With HSE06+D3, we obtain for thortveitite-type Mn2P2O7 (remark: D3 may have made this false) a high-frequency dielectric constant of 2.91.

With vdW-DF-cx, we obtain for Heusler GaTiNi2 a spin moment of nickel of 0.00 μB and a spin moment of titanium of 0.00 μB.

With revPBE, we obtain for gamma-CuBr (F-43m) a TO phonon frequency at Γ of 102 cm^-1. Experiment gives CuBr (F-43m) a zone-centre TO phonon of 17.4 meV (γ).

Calculations on alpha-Bi2O2(SeO3) (Aem2) with RPBE (remark: it relaxed far from the starting structure) yield a high-frequency dielectric constant of 4.38.

With PBE0, we obtain for Mn3Ta2O8 (manganese tantalum oxide) (I41/a) a spin moment of manganese of 4.28 μB.

With revTPSS, we obtain for Re4Si7 (rhenium silicide) (Cm) a ΔEf of -0.5 eV per atom.

With BLYP, we obtain for the Ho-Pt compound HoPt3 (Pm-3m) a ΔEf of -1.1 eV per atom.

Calculations on Bi2Ga4O9 (Pbam) with PBEsol yield a unit-cell edge length a of 7.908 Å, a lattice parameter b of 8.340 Å and a cell parameter along the c axis of 5.922 Å. Measurements on it find a = 7.848, b = 8.23, c = 5.875 Å (293 K, diffraction, on the paper's own axes).